At the PBEsol level, HfNb2O6 [I4/mmm] shows an atomic volume of 10.2 Å3/atom.

In experiments on AlCu (C2/m), the volume is 14.03 Å³/atom (diffraction). According to LDA, AlCu [P-1] has an atomic volume of 13.2 Å3/atom.

According to PET-OMat-S (machine-learned potential), Pb2SnS2Se [Cm] (remark: doubtful) has an atomic volume of 27.4 Å3/atom.

At the MACE-MPA-0 (machine-learned potential) level, Sn₂ZrTiO₆ [Pmm2] (uniaxial [010] strain of -1.5%) shows an atomic volume of 15.0 Å3/atom.

At the PBE+D3(BJ) level, Ag₂ClI [P4mm] shows an atomic volume of 25.2 Å3/atom.

At the rVV10 level, hexagonal GeSb₄Te₇ [P3̄m1] shows an atomic volume of 33.1 Å3/atom.

At the PBE+D3(BJ) level, TiSnS₂Se₂ [P3m1] shows an atomic volume of 22.2 Å3/atom.

At the rVV10 level, Lu2Ge2O5 [P-3m1] shows an atomic volume of 14.5 Å3/atom.

At the PET-OMAD-S (machine-learned potential) level, Zr₂NTe [Pmm2] (ε_biax = -3% in the (100) plane) shows an atomic volume of 17.2 Å3/atom.

According to SevenNet-l3i5 (machine-learned potential), Ta₂TiRuO₈ [P2/m] has an atomic volume of 11.5 Å3/atom.

At the rev-vdW-DF2 level, MoVS₄ [P6̄m2] (uniaxial [11̄00] strain of +2%) shows an atomic volume of 17.6 Å3/atom.

According to PBEsol, MgCdZn₂O₄ [P3m1] (ε_biax = +1% in the (112̄0) plane) has an atomic volume of 13.0 Å3/atom.

At the PET-OMAD-S (machine-learned potential) level, Sn₃PtS₈ [R3̄m] shows an atomic volume of 22.4 Å3/atom.

Experiment gives Sr2FeTaO6 (P21/c) a volume of 12.57 Å³/atom (diffraction). According to MACE-MPA-0 (machine-learned potential), Sr2FeTaO6 [P4/mmm] has an atomic volume of 13.1 Å3/atom.

According to PBEsol, InGaAl2O6 [Cm] (+0.75% biaxial strain in the (010) plane) has an atomic volume of 11.0 Å3/atom.

Experiment gives In2Te5 (C2/c) a volume of 35.19 Å³/atom (diffraction). At the PET-OMat-S (machine-learned potential) level, In₂Te₅ [I4/m] shows an atomic volume of 36.9 Å3/atom.